Computed values

Calculations on Mo2Cr2CN3 (P-6m2) (P-6m2 order with 20% unlike pairs) with PBEsol yield a density ρ of 8.067 g/cm3, a mean NN distance of 2.071 Å, a lattice parameter a of 2.794 Å and a cell length c of 21.32 Å.
Calculations on InAlCuO4 (R3m) with PBE yield an average volume per atom of 12 Å3/atom.
With LDA, we obtain for orthorhombic Cu3InO2 (Cmme) an electronic density of states near the Fermi level (within about 0.4 eV) of 0.242 states/eV per atom.
Calculations on zinc blende ZnS (F-43m) with HSE06 yield a calculated lowest direct bandgap of 3.317 eV. Experimentally, ZnS (F-43m) has a band gap of 3.7 eV (zinc blende).
With r2SCAN, we obtain for tetragonal ordered Mg0.5Hg0.5Se (P4/mmm) (at 1.5 GPa) an electronic density of states near the Fermi level (within about 0.2 eV) of 0.237 states/eV per atom and a mean magnitude of the group velocity on the Fermi surface of 5.921 10⁵ m/s.
With PBE+D3(BJ), we obtain for tetragonal CuNaF2 (P4/mmm) a formation energy from the elements of -1.7 eV per atom.
Calculations on CaIrO3-type Ga2O3 with PBE0@PBE yield a calculated lowest direct bandgap of 3.791 eV. In experiments on Ga2O3 (β, C2/m), the smallest direct gap is 4.9 eV (ARPES).
Calculations on a freestanding sheet of CdSeMoO6 (+3% biaxial strain in its plane) with rSCAN yield an electron affinity of 5.3 eV.
With LDA, we obtain for tetragonal MgAu2 (I4/mmm) a calculated band gap Eg of 0.0 eV.
With PBEsol, we obtain for half-Heusler NiDySb an electronic density of states near the Fermi level (within about 0.2 eV) of 4.892 states/eV per atom, a mean magnitude of the group velocity on the Fermi surface of 0.236 10⁵ m/s, a spin polarization near the Fermi level of -98.84 % and a largest atomic spin magnetic moment of 4.829 Bohr magnetons.
With revTPSS, we obtain for tetragonal ordered InP0.5As0.5 (P-4m2) (+2.4% biaxial strain in the (001) plane) a lowest zone-center optical phonon frequency (negative if imaginary) of 52.42 cm-1.
Calculations on tetragonal TiScBi2O6 (I4/m) with r2SCAN (remark: doubtful: a missing or small moment may come from starting with too little spin, or none) yield a DOS at the Fermi level of 0.333 states/eV per atom.
Calculations on rhombohedral Mn3NiO7 (R-3) with r2SCAN yield a magnetic moment of 0.6 μB per atom.
With GFN1-xTB (tight binding), we obtain for CuPt-ordered In0.5Ga0.5P (+0.75% biaxial strain in the (0001) plane) an elastic strain energy of 1.114 meV per atom and a mean in-plane stress σ∥ (positive = tensile) of 0.986 GPa.
With PBEsol, we obtain for a freestanding sheet of GaBiS3 an ionization potential (IP) of 6.0 eV.
With PBEsol, we obtain for rhombohedral Cr4TaC5 (R-3m) (spins alternating (11-20) planes) (remark: doubtful) a largest atomic spin magnetic moment of 0.664 Bohr magnetons and a ΔE vs. ferromagnetic start of 23.76 meV per Cr atom.
Calculations on PtNi3GeSi3 (Pm) (+2% uniaxial strain along [100]) with PBE yield an electronic density of states near the Fermi level (within about 0.2 eV) of 0.311 states/eV per atom.
With PET-OMAD-S+D3(BJ) (machine-learned potential), we obtain for 3R-MoS2 an average volume per atom of 16 Å3/atom. In the lab, MoS2 (R3m) shows a volume of 17.73 Å³/atom (diffraction).
Calculations on rhombohedral TiBaO3 (R3m) (+1% biaxial strain in the (0001) plane) with MACE-MPA-0 (machine-learned potential) yield an elastic strain energy of 2.325 meV per atom and a mean in-plane stress σ∥ (positive = tensile) of 2.686 GPa.
Calculations on Cs2CuInI6 (Fm-3m) (at 1 GPa) with PBE yield a lowest zone-center optical phonon frequency (negative if imaginary) of 14.08 cm-1.
With PBE, we obtain for cubic FeMgSrH6 (F-43m) (on the lattice of BaMgFeH6) a calculated lowest direct bandgap of 1.469 eV.
With PBEsol, we obtain for tetragonal ordered Mo0.5W0.5O3 (P4mm) a lattice parameter a of 5.304 Å, a cell length c of 3.964 Å, a density ρ of 5.596 g/cm3 and a mean NN distance of 1.817 Å.
Calculations on tetragonal Cr2BaAs2 (I4/mmm) with PBE (remark: not the ground state) yield an average volume per atom of 22 Å3/atom.
With MACE-MPA-0+D3(BJ) (machine-learned potential), we obtain for tetragonal TaYO4 (I-4m2) (+2.4% biaxial strain in the (001) plane, other dimensions held) an elastic strain energy of 19.98 meV per atom and a mean in-plane stress σ∥ (positive = tensile) of 8.437 GPa.
Calculations on zinc blende GaN (+2.4% uniaxial strain along [001], other dimensions held) with GFN1-xTB (tight binding) yield an elastic strain energy of 3.365 meV per atom and a uniaxial normal stress (compression negative) of 3.424 GPa.
With PBE, we obtain for IrPt3GeSi3 (Pm) a formation energy from the elements of -0.6 eV per atom.
With PBEsol, we obtain for orthorhombic Ti2La2O7 (Cmc21) (+3% biaxial strain in the (001) plane, other dimensions held) an elastic strain energy of 22.49 meV per atom and a mean in-plane stress σ∥ (positive = tensile) of 8.971 GPa.
With PBEsol, we obtain for rhombohedral Al2InScO6 (R3) (-1% biaxial strain in the (0001) plane) (remark: doubtful) a hole effective mass mh* harmonically averaged over directions of 1.978 m0.
Calculations on tetragonal Ru2BaP2 (I4/mmm) (on the lattice of BaRu2As2) with r2SCAN yield an electronic density of states near the Fermi level (within about 0.2 eV) of 0.321 states/eV per atom.
Calculations on Sc2GaAlO6 (P-6m2) (at 16 GPa) with LDA yield a lattice parameter a of 3.162 Å, a cell length c of 11.22 Å, a density ρ of 4.831 g/cm3, a mean NN distance of 1.878 Å, a shortest O nearest-neighbour distance of 1.798 Å and a maximum first-shell bond length around oxygen of 2.063 Å.
Calculations on tetragonal ordered InSb0.6As0.4 (I-4m2) (-2.25% biaxial strain in the (001) plane) with PBE yield a mean in-plane stress σ∥ (positive = tensile) of -1.427 GPa.
With PBEsol, we obtain for cubic ordered Al0.75In0.25P (P-43m) (+1% biaxial strain in the (001) plane) a density ρ of 3.049 g/cm3, a mean NN distance of 2.402 Å, a shortest Al nearest-neighbour distance of 2.385 Å, a maximum first-shell bond length around aluminum of 2.386 Å and a strain along the (001) plane normal of -1.076 %.